ScNi (Pm-3m) | r2SCAN0 | lattice constant a: 3.138 Å [lab value: a = 3.171 Å (CsCl type)]
demicheleite-(Cl) (bismuth thiochloride) | RPBE (remark: it relaxed far from the starting structure) | energy of formation: -0.64 eV per atom [lab value: formation enthalpy -208 kJ/mol (give or take 0.023, at 298 K, from decomposition pressures)]
LuCo3 (R-3m) | LAK | volume: 15.2 Å³ per atom
V2C (vanadium hemicarbide) (Pbcn) | optB86b-vdW | longitudinal speed of sound: 8.42 km/s | transverse speed of sound: 4.56 km/s | Debye temperature: 686 K [lab value: V2C (phase not stated): Debye temperature 490 K (calorimetric, low-temperature specific heat)]